DFT results

L12 InPt3 in #221; PET-MAD-S 1.6 (machine-learned potential); volume 16 Å³ per atom; vs experimental value: volume = 15.86 Å³/atom (diffraction)
Ca3La2 in #166, at 8 GPa; PET-OMat-S (machine-learned potential); volume 31 Å³ per atom
Al4Ga3La2Zn in #115; vdW-DF-C09; volume 20 Å³ per atom
BiF2Pb2SbZn2 in #99; r2SCAN+rVV10+SOC; volume 22 Å³ per atom
Co2Mg2Y in #139; DFT-HSE06; volume 20 Å³ per atom
Mo6B3C in Amm2, -0.5% biaxial strain in the (001) plane; OFR2; volume 11 Å³ per atom
HfInNbTi in #99; DFT-PBEsol; volume 19 Å³ per atom
F6NaRb2Tl in #148, -1.5% biaxial strain in the (0001) plane; DFT-r2SCAN; volume 17 Å³ per atom
MnTa4 in #2; PET-OMat-S (machine-learned potential); volume 17 Å³ per atom
LaAuZn2In in F222; DFT-r2SCAN; volume 21 Å³ per atom
Al2Ru in #139; DFT-PBEsol; volume 14 Å³ per atom
YScInN3 in Imm2; DFT-r2SCAN; volume 13 Å³ per atom
MoN2RuV2 in #5; DFT-PBEsol (remark: doubtful: it relaxed to a cell whose proportions differ from the given one's by over 8%); volume 11 Å³ per atom
GaSSeTl in #160; HSE06+D3(BJ); volume 24 Å³ per atom
CDy2N2O2 in #164; DFT-r2SCAN; volume 14 Å³ per atom
Hf3Bi in Pm-3n; PET-OMAD-S (machine-learned potential); volume 22 Å³ per atom
Y4Al3GaO12 in P-1; DFT-PBEsol; volume 10 Å³ per atom
NiRhTa in #194; LAK; volume 14 Å³ per atom
GeHfO8Ti2 in #10; DFT-r2SCAN; volume 11 Å³ per atom
At3Ca2P3Sr4 in #12; DFT-PBEsol; volume 33 Å³ per atom
Hf3MoIr2 in Cmmm; DFT-HSE06; volume 17 Å³ per atom
α-SnS in Pnma, -2% biaxial strain in the (100) plane; DFT-r2SCAN; volume 25 Å³ per atom; vs experimental value: unstrained SnS (Pnma): volume = 24.31 Å³/atom (diffraction)
SrInO3 in Pm-3m; DFT-HSE06; volume 14 Å³ per atom
AlP in P42/mnm; DFT-PBEsol; volume 21 Å³ per atom